compound, symmetry, system, theory, remark, net moment [μB/atom], experimental value
Fe2MnF8(101) slab, "I-42m, #121", 13.0-Å-thick slab, r2SCAN meta-GGA, not the ground state, 1.4, -
MoHfO4, "Cmmm, #65", -, PBEsol+SOC, -, 0.3, -
MnPt2Cu6, C2/m, "(001) surface, 11.1 Å film", DFT (PBEsol), not the ground state, 0.5, -
Gd2O2Te(101) slab, "I4/mmm, #139", 3.7-Å-thick slab, r2SCAN meta-GGA, -, 2.8, -
VTi2HfSe8, "P2/m, #10", -, HISS, -, 0.2, -
RuFeIr3, C2/m, -, HSEsol, -, 0.7, -
Co2BaF6(11-20) slab, "P-31m, #162", 8.0-Å-thick slab, DFT (PBEsol), -, 0.7, -
Ni3Fe, P4/nmm, -, DFT (PBEsol), -, 1.1, "Ni3Fe (Cu3Au type, Pm-3m): saturation moment per atom = 1.2 μB (ordered, approximate)"
Cr2As, P4/nmm, "(001) surface, 12.4 Å film", DFT (PBEsol), -, 0.4, -
Zn2Au4Ce(100) slab, "I4/mmm, #139", 3.5-Å-thick slab, rVV10, -, 0.2, -
A-type Tb2O3, -, -, r2SCAN meta-GGA, -, 2.4, -
Ru6V5Mg, -, "slab model of the (001) surface, approximately 13 Å thick, {110} in cubic notation, with nickel replacing the outermost ruthenium", AM05, -, 0.2, -
AlNi8(001) slab, "I4/mmm, #139", 7.0-Å-thick slab, DFT-LDA, -, 0.4, -
PuCl3(0001) slab, "P6_3/m, #176", 4.2-Å-thick slab, LDA+U+SOC, -, 1.1, -
CrHf2B6, "P6/mmm, #191", -, r2SCAN meta-GGA, -, 0.2, -
FeRaLiF6(11-20) slab, "P312, #149", 8.0-Å-thick slab, DFT (PBEsol), -, 0.6, -
Gd2Ge2O7(110) slab, "C2/m, #12", 5.5-Å-thick slab, HSEsol, -, 1.3, -
Co2PdNi2, -, "(10-11) film, about 9 Å thick (on the ordered crystal's own axes)", DFT (PBEsol), -, 1.0, -
Co2Al3, I4/mmm, -, r2SCAN meta-GGA, -, 0.2, -
NiPrON, "Pmmm, #47", -, DFT (PBEsol), -, 0.3, -
Ga2MnO4(110) slab, "C2/m, #12", 8.6-Å-thick slab, HSE06 hybrid DFT, not the ground state, 0.7, -
CuSrCl4, "I4/mcm, #140", -, vdW-DF2, -, 0.2, -
Cu3Au-type Pt3Mn, -, -, DFT (PBEsol), -, 1.0, saturation moment per atom = 1.01 μB
Pd13Rh2(100) slab, "P-1, #2", 9.0-Å-thick slab, r2SCAN meta-GGA, doubtful, 0.6, -
CmO, "Fm-3m, #225", -, r2SCAN meta-GGA, not the ground state, 3.4, -
NiPt2Co(11-20) slab, "R-3m, #166", 5.3-Å-thick slab, vdW-DF-cx, -, 0.9, -
CrNbSi(10-10) slab, "P-62m, #189", 11.4-Å-thick slab, HSEsol, -, 0.4, -
CoFe3Mn(010) slab, "Cm, #8", 5.9-Å-thick slab, HSE06 hybrid DFT, -, 2.9, -
Cu2NiCo, "R3m, #160", -, r2SCAN meta-GGA, -, 0.6, -
IrCs2ClBr5(100) slab, "I4mm, #107", 14.7-Å-thick slab, r²SCAN+D3(BJ)-ATM, -, 0.1, -
Pt3Ni, Pmmm, "(110) surface, 4.4 Å film", r²SCAN+rVV10, -, 0.5, -
Ni2PdCo3, "P4/mmm, #123", -, DFT-LDA, -, 1.1, -